Computed values

According to r2SCAN, from the optical spectrum, V3CAs (Cmcm) has a free-carrier plasma energy of 3.48 eV.

At the isotropic Eliashberg theory in PBEsol level, ScRh₃B (Pm3̄m) shows an isotropic Eliashberg Tc of 0.0 K.

At the r2SCAN, averaged at 300 K level, Tl₂TiO₃ (Cmcm) shows an avg. mh* of 1.30 m₀.

According to r²SCAN, La₂LuSn (P4/mmm) has a resistivity ρ at 300 K of 80 μΩ·cm.

According to r2SCAN+rVV10, RbSnBr₃ (Pmc2₁) has a magnetic moment per atom of 0.0 Bohr magnetons per atom.

According to r2SCAN+rVV10, ZrTi₂S₆ (R3̄) (remark: without LO-TO splitting) has an ω_max(Γ) of 360 cm⁻¹.

According to r2SCAN+rVV10 with independent particles and HSE06's gap, UO2Br2 (Cmmm) has an ε∞ (IPA) of 3.77, an Abbe's number of 14.2, a spread in the absorption edge across light polarizations of 0.50 eV, a maximum theoretical power conversion efficiency (PCE) of a solar absorber layer 500 nm thick of 2.6 % and an α(589 nm) of 0.00 per μm.

When BaMoO3 (Pm-3m) is measured, the formation enthalpy is -1228 kJ/mol (cubic perovskite, powder, 298.15 K, oxygen bomb calorimetry). At the r2SCAN+rVV10 level, cubic perovskite BaMoO₃ (Pm3̄m) shows a ΔHf of -2.7 eV atom⁻¹.